Computed values

chalcopyrite ZnGeSb2 [I-42d, tetragonal] by r²SCAN+rVV10 → heat of formation -0.03 eV/atom
Mn6W2O9 [P-31m, trigonal] by r²SCAN+U → shear modulus G 59 GPa, Young's modulus 155 GPa
Hf3MoN6 [P21/m] by r2SCAN → heat of formation -1.41 eV/atom
CuInXeBr4 [P3, trigonal] by r²SCAN+rVV10 → magnetic moment 0.00 μ_B/atom
K3Ti2NH3OF15 [P1, triclinic] by HSE06 → computed band gap 3.84 eV
layered hexagonal AlN by r2SCAN → computed minimum direct band gap 4.03 eV [expt.: AlN (F-43m): smallest direct gap 5.93 eV (film, spectroscopic ellipsometry)]
Cs3RbPb2SnSi [Cc, monoclinic] by HSE06 → computed minimum direct band gap 1.29 eV
Cs5AuSn4 [I-4], (100) surface by r2SCAN → surface energy per unit area 0.15 J/m^2
SnS3 [P1, triclinic] by r²SCAN+rVV10 → mean atomic volume 24.6 Å³ per atom
Sr2LaCoO5 [Pmma] by HSE06 → heat of formation -2.61 eV/atom
(100)-oriented pyrite-type MgTe2 surface [Pa-3, cubic] by r2SCAN → surface energy per unit area 0.28 J/m^2
Ba2Si5N8 [Pmn21] by r2SCAN → shear modulus G 109 GPa, Young's modulus 270 GPa